Computed values

Formula; Space group; System; Theory; Remark; Result; measured
titanium orthosilicate; No. 216; started as F-43m; rigid-ion Morse (force field); -; "polycrystalline longitudinal elastic wave velocity v_l 8.934 km s⁻¹; polycrystalline shear wave velocity 4.216 km s⁻¹; Debye temperature Θ_D from the average sound velocity 520.2 K"; -
Mo2ReS6; No. 8; -3% biaxial strain in the (001) plane; PBE+D3(BJ); -; "lattice parameter a 15.83 angstrom; b 3.038 angstrom; c-axis lattice parameter 6.351 angstrom; crystal density 6.450 g/cm^3; average nearest-neighbor distance 2.386 angstrom; smallest first-neighbour distance of molybdenum 2.390 angstrom"; -
Mg2ZrGeO6; R3; -; DFT-LDA; -; "crystal density 4.996 g/cm^3; average nearest-neighbor distance 1.941 angstrom; lattice parameter a 5.117 angstrom; c-axis lattice parameter 13.57 angstrom; mean distance d_avg of the 6 nearest atoms from the Zr site 2.102 angstrom"; -
half-Heusler ZrPtSn; -; -; GGA-PBE; -; "wavenumber of the lowest-lying optical phonon at the Brillouin zone centre (negative if imaginary) 160.5 1/cm; mean high-frequency relative permittivity 17.44; isotropically averaged refractive index n(λ → ∞) 4.177; Δn (n_e − n_o) 0.000"; -
SnBiSbTe4; -; isolated sheet, +2% biaxial strain in its plane; r²SCAN; -; calculated band gap E_g 0.7 eV; -
KHgSb; No. 194; -4.5% uniaxial strain along [1-100]; GGA-PBEsol; -; calculated band gap E_g 0.0 eV; KHgSb (P63/mmc): band gap 0.2 eV (roughly, an indirect gap, at 10 K, by angle-resolved photoemission, on a single crystal)
InSi2PO8; No. 119; -; PET-MAD-S 1.6 (machine-learned potential); without LO-TO splitting; maximum zone-center phonon frequency (no LO-TO splitting) 1140 1/cm; -
cubic arsenious oxide; -; -; rev-vdW-DF2; -; calculated lowest direct bandgap 4.053 eV; band gap 4.0 eV (senarmontite type)
ZnTe; F-43m; +1.5% biaxial strain in the (001) plane; PBE+D3; -; calculated lowest direct bandgap 1.139 eV; unstrained ZnTe (cubic, F-43m): band gap 2.25 eV (300 K)
stannite copper cadmium tin selenide; -; +3% uniaxial strain along [110]; PET-MAD-S 1.6+D3(BJ) (machine-learned potential); -; volume per atom 24 Å^3/atom; unstrained Cu2CdSnSe4 (I-42m): volume 24.26 Å³/atom (diffraction)
Ni3Au3InSn; No. 25; -; GGA-PBEsol; -; "density of states within about 0.2 eV of the Fermi energy 0.831 states/eV per atom; near-E_F spin polarization -22.27 %; largest on-site spin moment 0.303 μ_B"; -
GaN; -; sheet; GGA-PBE; -; E_vac − E_CBM 3.1 eV; -